With DFT-PBEsol, we obtain for Cu2Ca2Li [Cmmm, No. 65] a bulk modulus of 30 GPa.
Calculations on Mg7Bi16TlO48 [Fmmm, No. 69] with DFT-PBEsol yield a bulk modulus of 133 GPa.
Calculations on Mn5SiB2 [I4/mcm, No. 140] with r²SCAN+rVV10 yield a bulk modulus of 175 GPa.
Calculations on VNiTe2 [Pmna, No. 53] with DFT-r2SCAN yield a bulk modulus of 26 GPa.
Calculations on TaHfSe4 [C2/m, No. 12] with DFT-r2SCAN yield a bulk modulus of 29 GPa.
With DFT-r2SCAN, we obtain for UNiOs2 [P4/mmm] a bulk modulus of 268 GPa.
Calculations on Al3Ba3N5 [P-1, No. 2] with r²SCAN+rVV10 yield a bulk modulus of 105 GPa.
Calculations on LaNiZn [P-62m] with r²SCAN+rVV10 yield a bulk modulus of 77 GPa.
Calculations on TiYGe [I4/mmm, No. 139] with r²SCAN+rVV10 yield a bulk modulus of 92 GPa.
With DFT-r2SCAN, we obtain for gadolinium scandium oxide [P63cm, No. 185] a bulk modulus of 158 GPa.
With r²SCAN+U, we obtain for Ti3NiBi2Pb2O12 [P1, No. 1] a bulk modulus of 65 GPa.
With DFT-r2SCAN, we obtain for RuBa3O7 [P4/mbm, No. 127] a bulk modulus of 84 GPa.
With DFT-r2SCAN, we obtain for GaTi6C4 [Cmcm, No. 63] a bulk modulus of 197 GPa.
With DFT-r2SCAN, we obtain for β-hafnium oxyphosphate a bulk modulus of 169 GPa.
With DFT-r2SCAN, we obtain for chalcopyrite LiGaTe2 [I-42d] a bulk modulus of 30 GPa.
Calculations on Pd15MoLa16Sb32 [I-42m, No. 121] with r²SCAN+rVV10 yield a bulk modulus of 72 GPa.
With r²SCAN+rVV10, we obtain for B6As [R-3m] a bulk modulus of 193 GPa. As measured, it has a bulk modulus of 150 GPa (powder, 300 K, synchrotron X-ray diffraction in a diamond anvil cell).
Calculations on PdSeO3 [P21/m] with r²SCAN+rVV10 yield a bulk modulus of 30 GPa.
Calculations on silver orthovanadate [C2/c, No. 15] with r²SCAN+rVV10 yield a bulk modulus of 79 GPa.
With r²SCAN+rVV10, we obtain for In3Hg3Zr2 [P4mm, No. 99] a bulk modulus of 97 GPa.
Calculations on fluorite-type PtGa2 [Fm-3m] with r²SCAN+rVV10 yield a bulk modulus of 141 GPa.
With DFT-r2SCAN, we obtain for InSn2Te3 [P-3m1] a bulk modulus of 44 GPa.
Calculations on V3Mn4Al [Im-3m] with DFT-r2SCAN yield a bulk modulus of 103 GPa.
With DFT-r2SCAN, we obtain for SrMgSi2 [Pnma] a bulk modulus of 57 GPa.